Computed values

Task: estimate the HSE06 result for Ge(SO4)(SeO3) (P-3).
Answer: calculated Eg^dir 4.93 eV and calculated SOC-corrected band gap 4.85 eV

Q: What does HSE06 give for AgIn(CO3)2 (#148)?
A: The net magnetization is 0.00 Bohr magnetons per atom.

Task: estimate the revTPSS result for LaGa2 intermetallic (#191).
Answer: ΔEf -0.76 eV atom⁻¹
As measured, LaGa2 (P6/mmm) has a formation enthalpy of -207 kJ/mol, or -0.7151 eV/atom (298.15 K, liquid gallium solution calorimetry).

Task: estimate the r2SCAN result for Mg12Pt9Zn4 (F-43m).
Answer: mass density 9.12 g cm⁻³, energy above the lowest-energy combination of other phases 45 meV/atom, cohesive energy per atom 3.80 eV atom⁻¹ and DOS(EF) 0.27 per eV per atom

Task: estimate the r2SCAN+rVV10 result for a neutral missing iodine atom (V_I) in calcium magnesium bismuth iodide (CaMgBiI) (#164).
Answer: total magnetic moment change ΔM upon vacancy formation 1 μB

Q: What does r2SCAN give for the (130) surface of CsBaSr2Mg7Al9N16 (P1) (remark: may be polar)?
A: The E_surf is 1.37 J/m^2.

Q: What does PBEsol give for Zr3InC2Sb (R3m)?
A: The mass density is 7.32 g cm⁻³, the energy above the lowest-energy combination of other phases is 51 meV/atom and the DOS(EF) is 0.33 per eV per atom.

Q: What does r2SCAN give for barium titanium nitride (Ba3Ti14N21) (#146)?
A: The mass density is 4.63 g cm⁻³, the energy above the lowest-energy combination of other phases is 36 meV/atom, the cohesive energy per atom is 6.13 eV atom⁻¹ and the DOS(EF) is 0.24 per eV per atom.

Task: estimate the HSE06 result for KY3H4F6 (Fm-3m).
Answer: net magnetization 0.00 Bohr magnetons per atom

Task: estimate the HSE06 result for body-centered tetragonal zinc oxide.
Answer: calculated bandgap 2.50 eV
In experiments on ZnO (hexagonal), the band gap is 3.2 eV (300 K, direct).

Q: What does r2SCAN give for thortveitite-type magnesium pyroarsenate?
A: The ΔEf is -2.05 eV atom⁻¹.

Q: What does HSE06 give for Sr7CrTa4V4O24 (#35)?
A: The calculated bandgap is 2.32 eV.

Q: What does r2SCAN give for Ge2SiO6 (#72)?
A: The calculated bandgap is 4.66 eV.

Q: What does r2SCAN give for Ti8C4H (#166)?
A: The volume is 12.3 Å³/atom.

Task: estimate the GW (G₀W₀@r2SCAN) result for RhTaO4 (Cmm2) (start: r²SCAN).
Answer: calculated bandgap 1.44 eV

Q: What does r2SCAN+U give for VP2O7 (#15)?
A: The elastic shear modulus is 39 GPa and the elastic modulus is 84 GPa.